Within r2SCAN, In2AlBN4 in Pm, no. 6 is found to have an average volume per atom of 11.4 Å^3/atom.
PbSnP2 in R3m, no. 160 was studied in LDA, where its average volume per atom equals 29.8 Å^3/atom.
Within PBE, rhombohedral LaAlO3 in R-3c is found to have an average volume per atom of 11.2 Å^3/atom. In experiments on it, the volume is 10.85 Å³/atom (diffraction).
Within PBEsol, Sc3AlN4 in P4/mmm (-1.2% uniaxial strain along [110]) is found to have an average volume per atom of 10.5 Å^3/atom.
GaAlP2 in P-4m2, no. 115 was studied in PBE+D3(BJ), where its average volume per atom equals 20.3 Å^3/atom.
Within LDA, SrGe2 in P6/mmm, no. 191 is found to have an average volume per atom of 24.0 Å^3/atom. In the lab, SrGe2 (P-3m1) shows a volume of 25.11 Å³/atom (diffraction).
Within PBEsol, TiSnSi2O8 in Immm, no. 71 is found to have an average volume per atom of 9.5 Å^3/atom.
SnPbGe2 in P-4m2, no. 115 (uniaxial strain ∥ [100]: -0.75%) was studied in LDA, where its average volume per atom equals 28.1 Å^3/atom.
Within rev-vdW-DF2, AlBN2 in P-6m2, no. 187 is found to have an average volume per atom of 12.4 Å^3/atom.
tetragonal perovskite BaTiO3 (+0.8% isotropic strain within the (110) plane) was studied in rigid-ion Morse (force field), where its average volume per atom equals 13.0 Å^3/atom. Experimentally, unstrained BaTiO3 (P4mm) has a volume of 12.85 Å³/atom (diffraction).
PdSi in P213, no. 198 was studied in PBE, where its average volume per atom equals 14.5 Å^3/atom. Experimentally, PdSi (Pnma) has a volume of 14.65 Å³/atom (diffraction).
Ge4ScBi3Te10 in Pm, no. 6 was studied in r2SCAN, where its average volume per atom equals 32.7 Å^3/atom.
Within PBEsol, Sr2HfZrO6 in P4/mmm (at 5 GPa) is found to have an average volume per atom of 13.6 Å^3/atom.
Within rev-vdW-DF2, skippenite (Bi2Se2Te) is found to have an average volume per atom of 30.8 Å^3/atom. Experimentally, it has a volume of 29.43 Å³/atom (diffraction).
BaPb2Sn3O9 in P4/mmm, no. 123 was studied in MACE-MPA-0 (machine-learned potential), where its average volume per atom equals 14.2 Å^3/atom.
Within LDA, h-BN in P63/mmc, no. 194 (uniaxial strain ∥ [11-20]: -0.8%) is found to have an average volume per atom of 8.5 Å^3/atom. Experimentally, unstrained BN (P63/mmc) has a volume of 9.04 Å³/atom (diffraction).
Within SevenNet-l3i5 (machine-learned potential), MoP in P-6m2, no. 187 (+1.2% isotropic strain within the (0001) plane) is found to have an average volume per atom of 14.8 Å^3/atom. In the lab, unstrained MoP (P-6m2) shows a volume of 14.35 Å³/atom (diffraction).
stannite Cu2HgGeS4 in I-42m, no. 121 (+1.5% isotropic strain within the (001) plane) was studied in PBEsol, where its average volume per atom equals 19.6 Å^3/atom. In the lab, unstrained Cu2HgGeS4 (I-42m) shows a volume of 19.84 Å³/atom (diffraction).
Within PET-OMat-S (machine-learned potential), Ga3PAs2 in Cm is found to have an average volume per atom of 22.8 Å^3/atom.
CaNS3 in R-3, no. 148 was studied in PBE+D3(BJ), where its average volume per atom equals 18.9 Å^3/atom.
Mg2SiO4 in P-3m1, no. 164 (uniaxial strain ∥ [0001]: +2%) was studied in PBEsol, where its average volume per atom equals 10.6 Å^3/atom. In experiments on unstrained Mg2SiO4 (Pnma), the volume is 10.31 Å³/atom (77 K, diffraction).
MgZn3O4 in Pm, no. 6 was studied in r2SCAN, where its average volume per atom equals 11.9 Å^3/atom.
NaMgP in P63mc, no. 186 was studied in r2SCAN, where its average volume per atom equals 24.8 Å^3/atom.
Within PBEsol, Ce2HfO6 in P-3m1, no. 164 is found to have an average volume per atom of 12.3 Å^3/atom.